Computed values

CsCl-type AgLa (space group Pm-3m) | PET-OMat-S (machine-learned potential) | speed of sound (longitudinal, polycrystalline): 3.178 km/s | transverse sound velocity vt of the polycrystalline aggregate: 1.619 km/s | Debye temperature from elastic constants: 177.5 K [experimental value: Debye temperature 125 K (cubic, calorimetric)]
NaCl-type lanthanum nitride | DFT-PBEsol | speed of sound (longitudinal, polycrystalline): 5.623 km/s | transverse sound velocity vt of the polycrystalline aggregate: 3.141 km/s | Debye temperature from elastic constants: 396.6 K [experimental value: Debye temperature 300 K (B1, calorimetric, computed per mole of metal atoms only, low-temperature specific heat)]
α-tungsten | GFN1-xTB (tight binding) | speed of sound (longitudinal, polycrystalline): 5.133 km/s | transverse sound velocity vt of the polycrystalline aggregate: 2.807 km/s | Debye temperature from elastic constants: 361.8 K [experimental value: longitudinal speed of sound 5.2 km/s (isotropic material), transverse speed of sound 2.883 km/s (297 K, isotropic average from single-crystal elastic constants), Debye temperature 400 K (bcc)]
GeHfO₄ (space group F-43m) | MACE-MPA-0 (machine-learned potential) | speed of sound (longitudinal, polycrystalline): 5.823 km/s | transverse sound velocity vt of the polycrystalline aggregate: 2.235 km/s | Debye temperature from elastic constants: 256.2 K
RuFeCoSi (space group F-43m) | MACE-MPA-0 (machine-learned potential) | speed of sound (longitudinal, polycrystalline): 6.704 km/s | transverse sound velocity vt of the polycrystalline aggregate: 3.457 km/s | Debye temperature from elastic constants: 500.9 K
L12 PtAu3 (space group Pm-3m) | PET-OMAD-S (machine-learned potential) | speed of sound (longitudinal, polycrystalline): 3.355 km/s | transverse sound velocity vt of the polycrystalline aggregate: 1.179 km/s | Debye temperature from elastic constants: 157.2 K
beta-tin Si (space group I41/amd) | AM05 | speed of sound (longitudinal, polycrystalline): 7.724 km/s | transverse sound velocity vt of the polycrystalline aggregate: 4.102 km/s | Debye temperature from elastic constants: 553.9 K [experimental value: Si (Fd-3m): longitudinal speed of sound 8490 m/s (typical value), transverse speed of sound 5.35 km/s (298 K, isotropic average from elastic moduli), Debye temperature 645 K (compiled low-temperature limit)]
Ag₃Sn intermetallic (space group Pm-3m) | PET-OMAD-S (machine-learned potential) | speed of sound (longitudinal, polycrystalline): 3.720 km/s | transverse sound velocity vt of the polycrystalline aggregate: 1.508 km/s | Debye temperature from elastic constants: 193.4 K
iron (Fe) (space group Fm-3m) | PET-OMat-S (machine-learned potential) | speed of sound (longitudinal, polycrystalline): 5.165 km/s | transverse sound velocity vt of the polycrystalline aggregate: 3.330 km/s | Debye temperature from elastic constants: 499.7 K [experimental value: Fe (Im-3m): longitudinal speed of sound 5900 m/s (typical value), transverse speed of sound 3.26 km/s, Debye temperature 477 K (calorimetric, limit T to 0 K)]
cadmium aluminate (CdAl₂O₄) (space group Fd-3m), constrained to the ZnAl₂O₄ lattice | CHGNet 0.3.0 (machine-learned potential) | speed of sound (longitudinal, polycrystalline): 7.524 km/s | transverse sound velocity vt of the polycrystalline aggregate: 2.564 km/s | Debye temperature from elastic constants: 406.2 K
fluorite-type platinum dialuminide (space group Fm-3m) | PET-MAD-S 1.6 (machine-learned potential) | speed of sound (longitudinal, polycrystalline): 4.621 km/s | transverse sound velocity vt of the polycrystalline aggregate: 2.041 km/s | Debye temperature from elastic constants: 265.5 K
silver selenide (Ag₂Se) (space group Fm-3m) | DFT-r2SCAN | speed of sound (longitudinal, polycrystalline): 3.043 km/s | transverse sound velocity vt of the polycrystalline aggregate: 0.696 km/s | Debye temperature from elastic constants: 84.79 K [experimental value: Ag2Se (P212121): Debye temperature 141 K (298 K)]
rock-salt TiC (space group Fm-3m) | GFN1-xTB (tight binding) | speed of sound (longitudinal, polycrystalline): 9.522 km/s | transverse sound velocity vt of the polycrystalline aggregate: 5.261 km/s | Debye temperature from elastic constants: 815.6 K [experimental value: longitudinal speed of sound 10.09 km/s (ceramic, 96% dense, pulse-echo ultrasonic), transverse speed of sound 6.1 km/s (ceramic, 96% dense, pulse-echo ultrasonic), Debye temperature 940 K (from elastic constants, per gram-atom basis, average or preferred value)]
rock-salt cadmium telluride (space group Fm-3m) | MACE-MPA-0 (machine-learned potential) | speed of sound (longitudinal, polycrystalline): 3.180 km/s | transverse sound velocity vt of the polycrystalline aggregate: 1.662 km/s | Debye temperature from elastic constants: 180.2 K [experimental value: CdTe (cubic, F-43m): Debye temperature 162 K (300 K); CdTe (zincblende, F-43m): longitudinal speed of sound 3.4 km/s (300 K), transverse speed of sound 1.7 km/s (300 K)]
In₃P₂As (space group C222₁) | PET-OMat-S (machine-learned potential) | speed of sound (longitudinal, polycrystalline): 4.396 km/s | transverse sound velocity vt of the polycrystalline aggregate: 2.477 km/s | Debye temperature from elastic constants: 271.9 K
Fe₃Mn intermetallic (space group Pm-3m) | MACE-MPA-0 (machine-learned potential) | speed of sound (longitudinal, polycrystalline): 5.240 km/s | transverse sound velocity vt of the polycrystalline aggregate: 3.377 km/s | Debye temperature from elastic constants: 496.6 K
CsSnI3 (space group Pm-3m), on the lattice of CsSnBr3 | DFT-r2SCAN | speed of sound (longitudinal, polycrystalline): 3.362 km/s | transverse sound velocity vt of the polycrystalline aggregate: 1.646 km/s | Debye temperature from elastic constants: 161.1 K
fcc rhodium | CHGNet 0.3.0 (machine-learned potential) | speed of sound (longitudinal, polycrystalline): 5.004 km/s | transverse sound velocity vt of the polycrystalline aggregate: 2.156 km/s | Debye temperature from elastic constants: 299.2 K [experimental value: longitudinal speed of sound 6 km/s (polycrystal), transverse speed of sound 3465 m/s (polycrystal, 293 K), Debye temperature 480 K (low-temperature value)]
lead strontium titanium oxide PbSrTi₂O₆ (space group Fm-3m) | SevenNet-0 (machine-learned potential) | speed of sound (longitudinal, polycrystalline): 6.649 km/s | transverse sound velocity vt of the polycrystalline aggregate: 3.749 km/s | Debye temperature from elastic constants: 536.5 K
wurtzite GaAs (space group P63mc) | DFT-PBEsol | speed of sound (longitudinal, polycrystalline): 4.901 km/s | transverse sound velocity vt of the polycrystalline aggregate: 2.804 km/s | Debye temperature from elastic constants: 326.1 K [experimental value: GaAs (F-43m): longitudinal speed of sound 5.2 km/s (293 K), transverse speed of sound 3.35 km/s (single crystal, 300 K, piezoelectrically active shear mode), Debye temperature 360 K (300 K)]
cobalt disilicide (CoSi₂) (space group I4/mmm) | DFT-PBE | speed of sound (longitudinal, polycrystalline): 7.143 km/s | transverse sound velocity vt of the polycrystalline aggregate: 3.741 km/s | Debye temperature from elastic constants: 543.7 K [experimental value: CoSi2 (Fm-3m): Debye temperature 510 K]
Al (space group Fm-3m) | DFT-PBEsol | speed of sound (longitudinal, polycrystalline): 6.762 km/s | transverse sound velocity vt of the polycrystalline aggregate: 3.445 km/s | Debye temperature from elastic constants: 454.2 K [experimental value: longitudinal speed of sound 6374 m/s (isotropic, derived from tabulated elastic moduli), transverse speed of sound 3111 m/s (isotropic, derived from tabulated elastic moduli), Debye temperature 398 K (calorimetric, fitted to heat capacity curve)]
scandium gallium germanide Sc₃GaGe (space group Pm-3m) | PBE+rVV10L | speed of sound (longitudinal, polycrystalline): 5.462 km/s | transverse sound velocity vt of the polycrystalline aggregate: 3.204 km/s | Debye temperature from elastic constants: 361.7 K
magnesium cadmium nitride Mg₃CdN (space group Pm-3m) | SevenNet-0 (machine-learned potential) | speed of sound (longitudinal, polycrystalline): 4.911 km/s | transverse sound velocity vt of the polycrystalline aggregate: 2.380 km/s | Debye temperature from elastic constants: 308.6 K